Calculated properties

Formula	Symmetry	experiment	Functional	Result
AgAuIn2O4	P-6m2	-	GW (G0W0@HSE06)	calculated smallest direct gap 2.93 eV; quasiparticle renormalization factor Z at the VBM 0.79; quasi-particle pole strength at the conduction band bottom 0.83
MnO(PO4)	C2/c	-	HSE06	calculated smallest direct gap 2.23 eV
CsRbPd2O4	Amm2	-	HSE06	calculated smallest direct gap 0.36 eV
KSn5Br11	C2/m	-	r²SCAN+rVV10	calculated smallest direct gap 2.29 eV; calculated band gap in the presence of spin-orbit coupling 2.23 eV
C8H14CuN4O8	P21/c	-	HSE06	calculated smallest direct gap 4.33 eV
Cu4Zr7S16	R3m	-	HSE06	calculated smallest direct gap 1.09 eV; calculated band gap in the presence of spin-orbit coupling 1.07 eV
FrFe(SO4)2	P-3	-	HSE06	calculated smallest direct gap 3.71 eV; calculated band gap in the presence of spin-orbit coupling 3.68 eV
C9H7CrO3	P-1	-	HSE06	calculated smallest direct gap 3.05 eV; calculated band gap in the presence of spin-orbit coupling 3.01 eV
Ga3O3N	Pm	-	HSE06	calculated smallest direct gap 2.58 eV; calculated band gap in the presence of spin-orbit coupling 2.54 eV
Cu2FeZr3S8	R-3m	-	HSE06	calculated smallest direct gap 0.82 eV
Na3Ce2YS6	C2/m	-	HSE06	calculated smallest direct gap 2.92 eV
Li4Sr3Sn2N6	C2/m	-	HSE06	calculated smallest direct gap 2.51 eV; calculated band gap in the presence of spin-orbit coupling 2.51 eV; calculated direct band gap with SOC 2.51 eV
CuSO4·H2O	P-1	-	r²SCAN+rVV10	calculated smallest direct gap 1.56 eV
magnesium tellurite	Pnma	-	HSE06	calculated smallest direct gap 4.77 eV; calculated band gap in the presence of spin-orbit coupling 4.61 eV; calculated direct band gap with SOC 4.72 eV
C26H22N4O4	P-1	-	HSE06	calculated smallest direct gap 3.05 eV; calculated band gap in the presence of spin-orbit coupling 2.90 eV
K3CuGe4	Pmmn	-	HSE06	calculated smallest direct gap 1.64 eV; calculated band gap in the presence of spin-orbit coupling 1.34 eV
CdSc2Se4	Fd-3m	-	HSE06	calculated smallest direct gap 1.35 eV; calculated band gap in the presence of spin-orbit coupling 1.20 eV; calculated direct band gap with SOC 1.20 eV
BaSr3Sb2O	I4mm	-	r²SCAN+rVV10	calculated smallest direct gap 1.09 eV; calculated band gap in the presence of spin-orbit coupling 0.90 eV
Cs2Rb3UO6	C2/m	-	HSE06	calculated smallest direct gap 0.90 eV
Rb2HgFeBr6	C2/m	-	HSE06	calculated smallest direct gap 1.77 eV; calculated band gap in the presence of spin-orbit coupling 1.75 eV
Rb2LiUCl6	Fm-3m	-	HSE06	calculated smallest direct gap 2.97 eV
C18H17NO	P-1	-	HSE06	calculated smallest direct gap 4.38 eV; calculated band gap in the presence of spin-orbit coupling 4.32 eV
Sr2WO5	Pnma	Sr2WO5 (Pna21): band gap = 4.0 eV (powder, UV-vis diffuse reflectance)	HSE06	calculated smallest direct gap 4.37 eV; calculated band gap in the presence of spin-orbit coupling 4.32 eV; calculated direct band gap with SOC 4.34 eV
La4Se7S	P1	-	GW (G0W0@r²SCAN)	calculated smallest direct gap 1.55 eV; quasiparticle renormalization factor Z at the VBM 0.76; quasi-particle pole strength at the conduction band bottom 0.79; calculated band gap in the presence of spin-orbit coupling 0.75 eV; calculated direct band gap with SOC 1.54 eV